Computed values

When V4MoSb4 (space group I4/m) is calculated with r2SCAN, the density of states at the Fermi energy is 0.87 per eV per atom. We ran r2SCAN on GdRu2P2 (space group I4/mmm) and found that its largest spin magnetic moment in an atom-centered sphere is 7.07 Bohr magnetons. When Ti3Fe2Ga3 (space group P-62m) is calculated with r2SCAN, the 3d-projected electron count per Ti site in the occupied bands is 3.0, the Ti 3d-band center vs. EF (occupied states) is -1.92 eV, the 3d-projected electron count per Fe site in the occupied bands is 6.8, the Fe 3d-band center vs. EF (occupied states) is -2.26 eV, the 4s-projected electron count per Ga site in the occupied bands is 1.1 and the Ga 4s-band center vs. EF (occupied states) is -6.92 eV. When BiNiO3 (space group R-3) is calculated with r²SCAN+U, the Bi-6s N(EF) per eV per Bi atom is 0.27, the Bi-6p N(EF) per eV per Bi atom is 0.005, the Ni-3d N(EF) per eV per Ni atom is 0.14 and the O-2p N(EF) per eV per O atom is 0.29. When Cr2FeIr6 (space group Fmmm) is calculated with r2SCAN, the ⟨q_Bader⟩(Cr) is 1.02 e, the ⟨q_Bader⟩(Fe) is 0.64 e and the ⟨q_Bader⟩(Ir) is -0.45 e. We ran r²SCAN+rVV10 on RbCaCl3 (space group I4/mcm) and found that its VB1–VB2 splitting is 0.00 eV. We ran r2SCAN on LaTiSi (space group P4/nmm) (remark: metallic, and in good metals electrons carry most of the heat) and found that its K/μ is 1.59, its longitudinal elastic wave velocity (vl) is 4.78 km/s, its transverse wave speed cT is 2.79 km/s, its average elastic wave velocity vm is 3.10 km/s, its Debye temperature is 322 K and its lower limit of lattice thermal conductivity is 0.70 W/mK. We ran r2SCAN on Na4Mn3ZrSe8 (space group R-3m) and found that its magnetization is 0.43 T and its spin polarisation P(EF) is 100 %. We ran HSE06 on NbCoSi (space group Pnma) and found that its calculated band-gap energy is 0.00 eV. We ran r2SCAN on Na2Cu(OH)4 (space group Pna21) and found that its dE_g/dP is -16.2 meV/GPa, its calculated volume deformation potential of the band gap aV is 0.65 eV, its calculated direct-gap volume deformation potential aV is 1.71 eV, its normalized volume derivative of the magnetic moment, (V/M)(dM/dV) is 0.06 and its modulus of hydrostatic compression is 40.1 GPa. When Au8In2Al (space group C2/m) is calculated with r2SCAN, the 5d-projected electron count per Au site in the occupied bands is 9.7, the Au 5d-band center vs. EF (occupied states) is -4.68 eV, the 5s-projected electron count per In site in the occupied bands is 1.4, the In 5s-band center vs. EF (occupied states) is -5.73 eV, the 5p-projected electron count per In site in the occupied bands is 2.2 and the In 5p-band center vs. EF (occupied states) is -3.94 eV. When VWMo (space group Cm) is calculated with r2SCAN, the volume-normalized absorption cross section of a small nanosphere in water (400–700 nm) is 10 μm²/μm³ and the volume-normalized absorption cross section of a small nanosphere in water (700–1350 nm) is 3.9 μm²/μm³. When CsTaN2 (space group I-42d) is calculated with HSE06, the calculated minimum direct band gap is 3.26 eV, the calculated band gap with SOC is 3.14 eV and the calculated SOC-corrected minimum direct gap is 3.19 eV. Measurements on CsTaN2 (Fd-3m) find a band gap of 2.2 eV (powder, diffuse reflectance). We ran r2SCAN on ScIrGa2 (space group P21/m) and found that its interband contribution to ε2 at 0.5 eV is 44, its interband contribution to ε2 at 0.75 eV is 35, its interband contribution to ε2 at 1 eV is 29, its interband contribution to ε2 at 1.25 eV is 25, its interband contribution to ε2 at 1.5 eV is 17 and its interband contribution to ε2 at 2 eV is 16. We ran r2SCAN on CsY(BH4)4 (space group I41/a) and found that its 5p-projected electron count per Cs site in the occupied bands is 6.0, its mean energy of the filled cesium 5p states measured from the valence band edge is -5.46 eV, its 4d-projected electron count per Y site in the occupied bands is 1.6, its mean energy of the filled yttrium 4d states measured from the valence band edge is -1.81 eV, its 2p-projected electron count per B site in the occupied bands is 2.7 and its mean energy of the filled boron 2p states measured from the valence band edge is -0.81 eV. We ran r²SCAN+U on KCo(SO4)2 (space group P-1) and found that its electron DOS effective mass is 21 m_0, its effective density of states in the conduction band at 300 K is 2.4e+21 cm^-3, its ΔE to next CB (same spin) is 0.17 eV, its effective mass of a hole (m*h) is 6.2 m_0, its hole density-of-states effective mass is 9.3 m_0 and its effective valence band density of states (300 K) is 7.1e+20 cm^-3.